Computed values

orthorhombic hafnium trisulfide (HfS3) in #63 was studied in r2SCAN+rVV10, where its calculated direct gap E_g^dir equals 1.23 eV and its calculated band gap including spin-orbit coupling equals 1.23 eV. Experiment gives HfS3 (monoclinic P2_1/m, P21/m) a band gap of 2.45 eV (single crystal, UV-VIS absorption). Experiment gives HfS3 (monoclinic ZrSe3-type, P21/m) a smallest direct gap of 2.3 eV (nanostructure, UV-vis-NIR absorption).
orthorhombic SrAgZn2 in #31 was studied in DFT-r2SCAN, where its average volume per atom equals 23.1 Å^3/atom.
Within DFT-r2SCAN, orthorhombic bismuth metasilicate in #36 is found to have a B/G ratio of 1.45, a longitudinal wave velocity of 4.28 km/s, a S-wave velocity V_S of 2.56 km/s, an average sound velocity of 2.83 km/s, a θ_D of 350 K and a κ_L,min of 0.90 W/mK.
Within DFT-r2SCAN, trigonal NiIrTeO6 in #163 is found to have an average nickel spin moment with its induced spin polarisation included of 1.94 Bohr magnetons and an average iridium spin moment with its induced spin polarisation included of 0.97 Bohr magnetons.
Within r2SCAN+rVV10, orthorhombic Rb3OCl in #62 is found to have a CBM effective mass of 0.40 m_0.
Within DFT-r2SCAN, cubic Cu6PaO8Cl in #225 is found to have a splitting between the top valence band and the next same-spin band of 0.39 eV.
monoclinic CsK2WF6 in #14 was studied in r2SCAN+U shifted to the HSE06 gap, where its calculated absorption onset relative to the band gap equals 2.62 eV, its direct absorption edge (α = 10 μm⁻¹) equals 7.85 eV, its coefficient of direct absorption for 589 nm light equals 0.00 per μm and its ideal solar cell efficiency η (thickness L = 0.5 μm, direct absorption) equals 0.4 %.
C20H36N2O4 in P-1 was studied in r2SCAN+rVV10, where its density-of-states mass of conduction electrons equals 8.8 m_0, its effective density of states at the conduction band edge at 300 K equals 6.6e+20 per cm³, its energy of the next conduction band above the lowest one equals 1.00 eV, its hole effective mass m_h* equals 31 m_0, its m_h* (DOS) equals 17 m_0 and its valence band effective density of states N_v at 300 K equals 1.7e+21 per cm³.